{"formula": "NbAs", "sg": "I41md", "case": "at 2.5 GPa", "xc": "PET-OMAD-S (machine-learned potential)", "volume [Å³ per atom]": 16.9, "experiment": "NbAs (I41md) at ambient pressure: volume = 17.39 Å³/atom (diffraction)"}
{"formula": "B1 calcia", "case": "ε_biax = +3.6% in the (001) plane, all other strains zero", "xc": "GW (G0W0 from LDA)", "theoretical band gap [eV]": 6.04, "experiment": "unstrained CaO (Fm-3m): band gap = 7.0 eV"}
{"formula": "rock salt lithium fluoride", "xc": "PBE+D3", "mean electron mass [electron masses]": 0.86}
{"formula": "fcc metallic rhodium", "xc": "GGA-PBE", "density of states within about 0.4 eV of the Fermi level [states/eV per atom]": 1.478, "shear modulus (Hill average) [GPa]": 149.1, "Young's modulus (Hill average) [GPa]": 373.8, "elastic constant C11 [GPa]": 405.2, "elastic constant C12 [GPa]": 177.4, "elastic constant C44 [GPa]": 178.4, "experiment": "shear modulus = 153 GPa, Young's modulus = 372 GPa (298 K), C11 = 413 GPa (single crystal), C12 = 194 GPa (fcc, 300 K), C44 = 184 GPa (single crystal)"}
{"formula": "beta-lithium aluminide", "case": "-2% isotropic strain within the (001) plane", "xc": "r²SCAN", "volume [Å³ per atom]": 15.6}
{"formula": "tetragonal gallium aluminum nitride Ga2AlN3", "sg": "I-4m2", "case": "-1% isotropic strain within the (001) plane", "xc": "GGA-PBEsol", "lattice constant a [Å]": 3.124, "lattice constant c [Å]": 13.49, "density [g/cm³]": 5.255, "mean distance to the nearest neighbour [Å]": 1.916, "shortest distance from Al to its first shell of neighbours [Å]": 1.893, "longest distance from Al to its first shell of neighbours [Å]": 1.893}
{"formula": "cubic cadmium(II) fluoride", "case": "at a pressure of 2.5 GPa", "xc": "PET-OMAD-S (machine-learned potential)", "bulk modulus [GPa]": 118, "experiment": "CdF2 (Fm-3m) at ambient pressure: bulk modulus = 105.4 GPa (adiabatic)"}
{"formula": "spinel zinc indate", "xc": "PW91", "theoretical smallest direct gap [eV]": 1.359}